monoclinic B7N4P3 in Cm, sheet, 2 ML; rVV10; calculated energy band gap: 1.03 eV
orthorhombic CuInS3Sr in Cmcm; DFT (r2SCAN); calculated energy band gap: 0.85 eV
monoclinic InSe3Y in P2_1/m, (010) slab, 6.2 Å thick film; DFT (PBEsol); calculated energy band gap: 1.46 eV
cubic AtH4N in P-43m, (110) slab, 9.2 Å thick film; DFT (LDA) (remark: doubtful); calculated energy band gap: 4.71 eV
tetragonal HfNTa in P4/nmm, (100) slab, 8.2 Å thick film; hybrid DFT (HSE06); calculated energy band gap: 0.00 eV
CoNiSi in Pnma, (001) surface, 3.5 Å film; TM; calculated energy band gap: 0.00 eV
hexagonal La2Pd3Zn6 in P-62m; mTASK; calculated energy band gap: 0.00 eV
Pu2Ni2In in P4/mbm, (100) surface, 3.5 Å film; hybrid DFT (HSE06) (remark: not the ground state); calculated energy band gap: 0.00 eV
tetragonal PtSi2Zr2 in P4/mbm, (100) slab, 9.5 Å thick film; HISS+SOC; calculated energy band gap: 0.00 eV
monoclinic Al10AsGa2P7Sb4 in Cm; hybrid DFT (HSE06); calculated energy band gap: 0.15 eV
monoclinic Ag8AsPSb in C2; hybrid DFT (HSE06); calculated energy band gap: 0.00 eV
rhombohedral O8Sr3V2 in R-3m; hybrid DFT (HSE06); calculated energy band gap: 5.37 eV [observed: optical gap = 3.75 eV (powder, diffuse reflectance edge)]
LaNi2BiAs in P4/nmm, (100) surface, 6.6 Å film; hybrid DFT (HSE06); calculated energy band gap: 0.00 eV
monoclinic ordered Ta2.5Nb0.5S4 in Pm; DFT (r2SCAN); calculated energy band gap: 0.00 eV
PdTeO3 in P21/m, sheet, 1 layer; hybrid DFT (HSE06); calculated energy band gap: 2.73 eV
Sc3Au2Cu in P4/mmm, (101) surface, 9.4 Å film; hybrid DFT (HSE06); calculated energy band gap: 0.00 eV